Computed values

Task: estimate the PBEsol result for the (10-11) surface of Ba2N (dibarium nitride) (R-3m) (13.4 Å film).
Answer: calculated band gap 0.0 eV
Measurements on bulk Ba2N (R-3m) find a band gap of 0 eV (metallic, no gap).

Task: estimate the HSEsol result for the (11-20) surface of BiInSe2 (R3m) (4.2 Å film).
Answer: calculated band gap 2.2 eV

Q: What does HSE06 give for the (100) surface of NdY3S6 (P21/m) (10.3 Å film)?
A: The calculated band gap is 1.2 eV.

Q: What does HSE06 give for a (100) slab of VCaO3 (about 8 Å thick, with Se for the outermost O) (remark: doubtful)?
A: The calculated band gap is 0.5 eV.

Q: What does PBEsol give for V2Pd2C (R-3m)?
A: The calculated band gap is 0.0 eV.

Task: estimate the HSE06 result for the (0 1 0) surface of Sn2Ni3CuSb (Cm) (6.0 Å film).
Answer: calculated band gap 0.0 eV

Task: estimate the LDA result for the (0 0 1) surface of Co2TaB4 (Immm) (6.2 Å film).
Answer: calculated band gap 0.0 eV

Q: What does BEEF-vdW give for the (1 0 1) surface of Zn5NbHf4 (P4/mmm) (6.5 Å film)?
A: The calculated band gap is 0.0 eV.

Q: What does PBEsol give for W3SeO12 (C2)?
A: The calculated band gap is 1.4 eV.

Q: What does LDA give for the (10-10) surface of CuLaMg (P-62m) (13.2 Å film)?
A: The calculated band gap is 0.0 eV.

Q: What does HSEsol give for the (0 1 0) surface of Mg3SeTe2 (Cc) (6.7 Å film)?
A: The calculated band gap is 3.1 eV.

Q: What does r2SCAN+rVV10 give for the (0 0 1) surface of Al2NiSc (Cmcm) (16.6 Å film)?
A: The calculated band gap is 0.0 eV.

Task: estimate the HISS result for a (0001) slab of CoRu4 (about 11 Å thick ({111} on the underlying cubic axes), with Cu for the outermost Ru).
Answer: calculated band gap 0.0 eV

Task: estimate the PBEsol result for a (10-10) slab of Au6Sr2Ba (about 7 Å thick ({11-20} on the underlying hexagonal axes), with Cu for the outermost Au).
Answer: calculated band gap 0.0 eV

Q: What does SCAN+rVV10 give for the (0 1 0) surface of Cu2MgSiSSe3 (Cm) (4.0 Å film)?
A: The calculated band gap is 2.5 eV.

Q: What does HSE06 give for In2Ni6C (Fm-3m)?
A: The calculated band gap is 0.0 eV.

Task: estimate the LDA result for Sr2KCsSTe2 (Cm).
Answer: calculated band gap 1.7 eV

Task: estimate the HSE06 result for LaSe2 (lanthanum diselenide) (P21/c).
Answer: calculated band gap 0.7 eV
Measurements on LaSe2 (P21/c) find a band gap of 1.06 eV (film, optical transmission).

Task: estimate the HSE03 result for WCoBa2O6 (Fm-3m).
Answer: calculated band gap 0.0 eV
As measured, WCoBa2O6 (Fm-3m) has a band gap of 2.46 eV (powder, diffuse reflectance).

Q: What does PBEsol+D3(BJ) give for the (11-20) surface of CdHgSSe (P3m1) (8.5 Å film)?
A: The calculated band gap is 1.2 eV.

Q: What does vdW-DF2 give for the (0 0 1) surface of In2PdCa (Cmcm) (15.5 Å film)?
A: The calculated band gap is 0.0 eV.

Q: What does HSE06 give for TiNi6Si3Ge (Amm2)?
A: The calculated band gap is 0.0 eV.

Task: estimate the HSE06 result for the (11-20) surface of NbTaHf (P3m1) (4.7 Å film).
Answer: calculated band gap 0.0 eV

Task: estimate the HSE06 result for W2NiCuAl4 (Pmmm).
Answer: calculated band gap 0.0 eV

Task: estimate the HSE06 result for ScKSeS (C2/m).
Answer: calculated band gap 2.5 eV

Task: estimate the HSE06 result for the (0 0 1) surface of TiGeO4 (P21/c) (4.9 Å film).
Answer: calculated band gap 4.1 eV

Task: estimate the mBEEF result for the (1 0 0) surface of CoHfAs (Pnma) (9.6 Å film).
Answer: calculated band gap 0.0 eV

Task: estimate the HSE06 result for the (001) surface of scheelite-type KTcO4 (I41/a) (12.6 Å film).
Answer: calculated band gap 4.8 eV

Task: estimate the LDA result for La2MgCa (P4mm).
Answer: calculated band gap 0.0 eV

Q: What does HSEsol give for a (110) film of ZrTiO4 (about 7 Å thick ({100} on the underlying tetragonal axes), with S for the outermost O)?
A: The calculated band gap is 1.9 eV.

Task: estimate the HSEsol result for the (11-20) surface of LaAu4AgGa2 (R-3m) (4.4 Å film).
Answer: calculated band gap 0.0 eV

Q: What does mBEEF give for InAg8 (I4/mmm)?
A: The calculated band gap is 0.0 eV.